Calculated properties

Formula; Space group; Theory; Remark; Calculated energy band gap [eV]; experiment
Ag3PS4; I-43m; r²SCANh; -; 2.1; Ag3PS4 (Pmn21): band gap = 2.43 eV (powder, diffuse reflectance)
CsKVF7; #59; r²SCAN+U; -; 2.8; -
K3NaFeCl6; P21/m; r²SCAN+U; -; 3.3; -
Cs2PoO3; #173; DFT (r2SCAN); -; 4.2; -
ZnBe2N2; #139; hybrid DFT (HSE06); -; 3.0; -
TiI2F2; #146; hybrid DFT (HSE06); -; 1.9; -
PbFCl-type CaHCl; P4/nmm; hybrid DFT (HSE06); -; 4.9; -
monoclinic Dy2O3; C2/m; hybrid DFT (HSE06); 4f levels left out; 5.6; Dy2O3 (Ia-3): band gap = 5.0 eV